DFT results

1. GeSe2 (space group Fdd2): r²SCAN length of lattice vector a 12.43 Å, cell length b 23.88 Å, lattice parameter c 7.386 Å, ρ 4.193 g/cm³, ⟨dNN⟩ 2.368 Å, shortest Se–neighbor distance in the first coordination shell 2.363 Å; vs observed: GeSe2 (orthorhombic): density 4.345 g/cm³
2. trigonal AgCo4W3 (space group P3m1, #156): PBEsol+DMFT maximum dynamically screened moment of a d shell in the paramagnetic state 1.038 μB, largest instantaneous d-electron local moment 1.694 μB, quasi-particle mass in units of the bare band mass 2.016
3. orthorhombic Co2S (space group Cmcm, #63): vdW-DF2 density of electronic states g(E) within roughly 0.2 eV on either side of the Fermi level 1.203 states/eV per atom
4. hexagonal InCoSc3 (space group P63/mmc, #194), -1.6% strain applied along the [1-100] axis: r2SCAN-L calculated band-gap energy 0.00 eV
5. trigonal Ca6SO2Br6 (space group P-31m, #162), cell parameters taken from Ca6SO2Cl6: r2SCAN+D3(BJ) ⟨dNN⟩ 2.612 Å, mean bond length between the Br site and its 3 nearest neighbours 2.786 Å
6. monoclinic C6H8N2O2 (space group P21/c, #14), 0.5 GPa: HSE06+D3 length of lattice vector a 3.951 Å, cell length b 8.809 Å, lattice parameter c 8.814 Å, ρ 1.553 g/cm³, ⟨dNN⟩ 1.161 Å, shortest C–neighbor distance in the first coordination shell 1.082 Å; vs observed: C6H8N2O2 (P21/c): a = 3.997, b = 8.918, c = 8.925 Å (single crystal, 173 K, single-crystal X-ray diffraction, on the paper's own axes)
7. rhombohedral Al4P3As (space group R3m, #160), cell parameters taken from Ga4P3As: GW (G0W0 from r2SCAN) calculated band-gap energy 2.10 eV
8. FeNi9Cu2 (space group P4/mmm), -1.2% uniaxial strain along [001]: mTASK density of electronic states g(E) within roughly 0.4 eV on either side of the Fermi level 0.854 states/eV per atom, electron spin polarization in an energy window around EF -68.22 %, largest local magnetic moment (spin contribution) 3.296 μB
9. orthorhombic Co3Rh2 (space group Fmmm, #69), 5 GPa: GGA-PBEsol total magnetic moment per atom 1.19 Bohr magnetons per atom
10. tetragonal NiHf4As (space group P4/mcc, #124): r²SCAN calculated band-gap energy 0.00 eV
11. monoclinic CrPdTe4 (space group P2/m, #10): PBEsol+SOC total magnetic moment per atom 0.45 Bohr magnetons per atom
12. NbS (space group P-6m2): r²SCAN length of lattice vector a 3.301 Å, lattice parameter c 3.313 Å, ρ 6.639 g/cm³, ⟨dNN⟩ 2.525 Å, shortest Nb–neighbor distance in the first coordination shell 2.525 Å, longest Nb bond length in the first coordination shell 2.525 Å; vs observed: a = 3.32, c = 3.23 Å (WC type, S-poor, in equilibrium with Nb, X-ray powder diffraction)